[r2SCAN+D3(BJ)-ATM] copper aluminum telluride CuAlTe2 (space group #122), (100)-plane biaxial strain: +1.5%: V/N = 27.4 Å3/atom
[PBEsol] Ga3P2Sb (space group #119), 6 GPa: computed minimum vertical band gap = 0.489 eV [measured: Ga3P2Sb (alloy, F-43m): band gap 1.65 eV (film)]
[AM05+SOC] Ga4Sb3P (space group #215), -4.5% [111] uniaxial strain: D(E) averaged from about 0.2 eV below to about 0.2 eV above E_F = 0.043 states/eV per atom
[r2SCAN] BiAlPAs (space group #115), constrained to the TlAlPAs lattice (remark: without LO-TO splitting): highest Γ-point phonon frequency = 443 cm⁻¹
[r2SCAN] calcium silver selenide CaAg2Se2 (space group #139): E_form = -0.85 eV atom⁻¹
[HISS+SOC] sodium silver chloride NaAg4Cl5 (space group #139): elastic Debye temperature θ_D = 182.0 K
[MACE-MPA-0+D3(BJ) (machine-learned potential)] Mg4SSe2Te (space group #25): G_VRH = 15.87 GPa, VRH Young's modulus = 43.08 GPa, Hill-averaged Poisson ratio = 0.357, longitudinal wave speed c_L in a polycrystal = 4.709 km/s, speed of sound (shear waves, polycrystal) = 2.220 km/s, elastic Debye temperature θ_D = 248.8 K
[SevenNet-l3i5 (machine-learned potential)] sodium copper gallium fluoride Na2CuGaF6 (space group #12): V/N = 14.7 Å3/atom
[WC] magnesium zinc selenide Mg4ZnSe5 (space group #87): E_form = -1.16 eV atom⁻¹
[r2SCAN] B19 MoRh (space group Pmma), +1.2% uniaxial strain along [010]: lowest zone-centre optic mode frequency (negative when imaginary) = 37.43 cm⁻¹
[PBEsol] delafossite AgAlO2 (space group #166): computed minimum vertical band gap = 2.821 eV
[MACE-MPA-0 (machine-learned potential)] tantalum niobium antimonide TaNb2Sb3 (space group #44), 6 GPa (remark: without LO-TO splitting): highest Γ-point phonon frequency = 240 cm⁻¹